Compound, Symmetry, Case, Functional, Remark, Result, observed
TiMoN2, "P63/mmc, hexagonal", -, DFT-PBEsol, -, density of states N(E) averaged over approximately EF ± 0.2 eV 0.602 states/eV per atom, -
ordered PtSe0.75S0.75Te0.5, -, two-dimensional (2D) nanosheet, PBE+D3(BJ), -, unit-cell parameter a 3.742 Å; b lattice parameter 6.478 Å; average nearest-neighbor distance ⟨dNN⟩ 2.489 Å; thickness between the outermost atoms 7.896 Å, -
moissanite-6H (SiC), -, -, DFT-PBEsol, -, E_f -0.3 eV/atom, "formation enthalpy -65.2 kJ/mol (6H, 298 K)"
CoAuCu2Sn4, "P3m1, trigonal", -, PET-OMat-S (machine-learned potential), -, mean atomic volume 20 Å^3/atom, -
CeO2, "P42/mnm, tetragonal", -, DFT-r2SCAN, -, min. optical phonon freq. at Γ (imag. as negative) 64.96 cm^-1; ε∞ (isotropic average) 5.682, "CeO2 (fluorite, Fm-3m): electronic permittivity 5.31"
LuYSi2O7, C2/c, -, DFT (LDA), -, CBM effective mass 0.49 m₀, -
Nb2Se3, "P21/m, monoclinic", -1% biaxial strain in the (001) plane, GFN1-xTB (tight binding), -, mean atomic volume 18 Å^3/atom, unstrained Nb2Se3 (P21/m): volume 20.02 Å³/atom (diffraction)
1T-NiTe2, "P-3m1, trigonal", -, DFT (LDA), -, min. optical phonon freq. at Γ (imag. as negative) 87.77 cm^-1, -
ordered Mg0.5Zn0.5Se0.75Te0.25, "Pm, monoclinic", -, PET-OMAD-S (machine-learned potential), without LO-TO splitting, highest optical phonon frequency at Γ 299 cm^-1, -
SnSi6C7, "R3m, rhombohedral", -, SevenNet-0+D3(BJ) (machine-learned potential), -, Voigt–Reuss–Hill shear modulus 105.1 GPa; E_VRH 267.1 GPa; elastic stiffness constant C11 333.3 GPa; elastic stiffness constant C12 124.3 GPa; elastic stiffness constant C13 110.1 GPa; elastic stiffness constant C33 390.8 GPa, -
vacancy-ordered double perovskite Cs2PtI6, -, "+2.4% biaxial strain in the (111) plane, other dimensions held", DFT-PBEsol, -, "energy difference ΔE with respect to the unstrained lattice 3.295 meV per atom; average in-plane normal stress (+ tensile, − compressive) 0.516 GPa", -
YNbFe4, F-43m, -, PET-OMat-S (machine-learned potential), -, min. optical phonon freq. at Γ (imag. as negative) 125.2 cm^-1, -
NiRu, P4/mmm, -, DFT (LDA), -, Debye characteristic temperature from elastic data 513.5 K, -
PdNi3Sn4, "Pm, monoclinic", +2% biaxial strain in the (100) plane, DFT-PBEsol, -, mean atomic volume 17 Å^3/atom, -
WSSe, -, "sheet, -0.8% biaxial strain in its plane", DFT (LDA), -, calculated minimum direct band gap 1.772 eV, -
YAl4GaN6, "P3m1, trigonal", -, PET-OMAD-S (machine-learned potential), -, E_f -1.2 eV/atom, -